Calculated properties

Calculations on BaLaMgNbO$_6$ (#216) with r2SCAN shifted to the HSE06 gap yield a refractive index at long wavelengths of 2.10, an electronic permittivity of 4.42, a refractive index at 589 nm of 2.15, a Abbe number of 31, an onset of direct absorption at 1 per μm of 4.99 eV and a computed onset above band gap of 0.22 eV.

With r²SCAN, we obtain for intermetallic La$_2$Pt$_3$Ga$_6$ (#189) a unscreened plasma energy of free electrons of 3.78 eV, a least unscreened plasma energy over polarisations of 3.30 eV, a lowest plasmon of 13.74 eV, a plasmonic quality −ε1/ε2 at 633 nm of 0.65, a sunlight absorbed by an opaque piece of 37 % and a daylight through a 10 nm film of 37 %.

With r²SCAN, we obtain for intermetallic MgPd$_4$Sn$_5$ (#12) a states at Fermi level with spin-orbit coupling of 0.35 per eV per atom.

With r²SCAN, we obtain for the scandium manganese germanide Sc$_2$MnGe$_2$ (#127) an electrons per atom (filled shells, Ge 4p) of 3.3 and a band centre from the Fermi level (filled shells, Ge 4p) of -3.05 eV.

Calculations on the magnesium platinum oxide MgPtO$_3$ (#161) with r²SCAN yield an elastic constant (C11) of 319 GPa, an elastic constant (C12) of 142 GPa, an elastic constant (C13) of 156 GPa, an elastic constant (C33) of 268 GPa, an elastic constant (C44) of 134 GPa and an elastic constant (C14) of -26.3 GPa.

Calculations on Heusler Fe$_2$TiSn with r²SCAN yield a colour CIELAB (L*) of 73, a colour CIELAB (a*) of 3, a colour CIELAB (b*) of -5 and a colour CIELAB (C*) of 6.

With r²SCAN, we obtain for Sc2Ru2In (Immm) a mean Bader charge (Sc) of 1.52 e, a mean Bader charge (Ru) of -1.44 e and a mean Bader charge (In) of -0.16 e.

Calculations on the sodium aluminum hydride NaAlH$_3$ (#44) with r2SCAN shifted to the HSE06 gap yield a refractive index at 589 nm (along a) of 1.95, a refractive index at 589 nm (along b) of 1.86 and a refractive index at 589 nm (along c) of 1.81.

Calculations on Sr$_2$CaPdPt$_6$B$_2$ (#166) with r²SCAN yield a permittivity at 633 nm (ε1) of -7.4 and a permittivity at 633 nm (ε2) of 16.

With r2SCAN+U, we obtain for the manganese chromium vanadium oxide MnCr$_2$VO$_6$ (#1) a nearest neighbours (V–O) of 1.83 Å, a nearest neighbours (Cr–O) of 1.95 Å and a nearest neighbours (Mn–O) of 2.03 Å.

Calculations on ordered Rb$_{0.5}$Na$_{0.5}$YF$_4$ (#47) with r²SCAN yield a volume of 15 Å³ per atom.

Calculations on the barium iridium copper antimonide Ba$_2$Ir$_3$CuSb$_4$ (#115) with r²SCAN yield a states at Fermi level with spin-orbit coupling of 0.52 per eV per atom.

With r²SCAN, we obtain for Ir2CrAl (P4/mmm) a net moment of 0.0 μB per atom.

Calculations on YNb2Pd9 (I4/mmm) with r²SCAN yield a shear modulus of 74.3 GPa, a Young's modulus of 196 GPa, a Poisson ratio of 0.32, a density of 10.7 g/cm³, a hydrostatic bulk modulus of 178 GPa and a universal anisotropy index of 0.52.

With r²SCAN, we obtain for intermetallic Er$_3$Pt (#62) an electrons per atom (filled shells, Er 5d) of 2.0, a band centre from the Fermi level (filled shells, Er 5d) of -1.75 eV, an electrons per atom (filled shells, Pt 5d) of 8.9 and a band centre from the Fermi level (filled shells, Pt 5d) of -3.97 eV.

Calculations on FeAs$_2$O$_7$ (#5) with r2SCAN+U yield a states at the Fermi level of 0.17 per eV per atom.

Calculations on C20H32MnN6O12 (P-1) with HSE yield a computed least direct gap of 3.56 eV.

Calculations on intermetallic Ag$_3$Au$_3$Ga$_2$ (#63) with r²SCAN yield an electrons per atom (filled shells, Ag 4d) of 9.8, a band centre from the Fermi level (filled shells, Ag 4d) of -4.77 eV, an electrons per atom (filled shells, Au 5d) of 9.7, a band centre from the Fermi level (filled shells, Au 5d) of -4.90 eV, an electrons per atom (filled shells, Ga 4s) of 1.4 and a band centre from the Fermi level (filled shells, Ga 4s) of -6.63 eV.

With r2SCAN+rVV10, we obtain for C20H24N2O6S2 (P-1) a gap slope with pressure of -159 meV/GPa, a computed gap slope with log volume of 2.11 eV, a computed least direct gap slope with log volume of 2.11 eV and a hydrostatic bulk modulus of 13.3 GPa.

With r²SCAN, we obtain for CaPrO(BO$_3$) (#62) (remark: 4f levels left out) an energy above hull of 21 meV/atom and a density of 4.28 g/cm³.

Calculations on CuS$_3$O$_9$ (#9) with HSE yield a computed least direct gap of 3.95 eV.

Calculations on arsenopyrite-type RhSb$_2$ with r²SCAN yield a hydrostatic bulk modulus of 113 GPa.

Calculations on C16H15N3O4 (P-1) with r2SCAN+rVV10 yield an energy of formation of -0.2 eV per atom.

With r2SCAN+U, we obtain for the lithium strontium neptunium fluoride Li$_2$SrNpF$_8$ (#5) a mean Bader charge (Li) of 0.92 e, a mean Bader charge (Sr) of 1.73 e, a mean Bader charge (Np) of 2.87 e and a mean Bader charge (F) of -0.80 e.

With HSE, we obtain for the barium erbium copper selenide BaErCuSe$_3$ (#63) (remark: 4f levels left out) a computed band gap of 1.7 eV.

With r2SCAN+U, we obtain for CaCrB$_3$O$_7$ (#67) an energy of formation of -2.8 eV per atom.

With r²SCAN, we obtain for SrCaPt8B2 (P6/mmm) a states at Fermi level with spin-orbit coupling of 0.44 per eV per atom.

Calculations on intermetallic V$_3$FePd$_{12}$ (#123) with r²SCAN yield an energy of formation of -0.2 eV per atom.

With r²SCAN, we obtain for SrPdGe2Si (I4mm) a width of hyperbolic range of 0.00 eV and a mean interband ε2 from 800 to 2500 nm of 31.

Calculations on the strontium cobalt arsenide SrCo$_2$As$_2$ (#139) with r²SCAN (remark: metallic, and in good metals electrons carry most of the heat) yield a bulk over shear modulus of 1.81, a longitudinal sound speed of 4.47 km/s, a transverse sound speed of 2.52 km/s, a mean sound speed of 2.81 km/s, a Debye temperature of 317 K and a minimum lattice thermal conductivity of 0.76 W/(m K). Measurements on it find a Debye temperature of 251 K (ThCr2Si2-type tetragonal, single crystal, calorimetric, low-temperature heat capacity).

With r2SCAN+rVV10 shifted to the HSE06 gap, we obtain for the potassium terbium dysprosium selenide K$_2$TbDySe$_4$ (#10) a refractive index at long wavelengths of 2.29, an electronic permittivity of 5.23, a refractive index at 589 nm of 2.43, a birefringence at long wavelengths of 0.127, a birefringence at 589 nm of 0.176 and an onset of direct absorption at 1 per μm of 3.46 eV.

With r2SCAN+rVV10, we obtain for the radium gallium nitride Ra$_3$GaN$_3$ (#176) a computed band gap with spin-orbit coupling of 0.00 eV.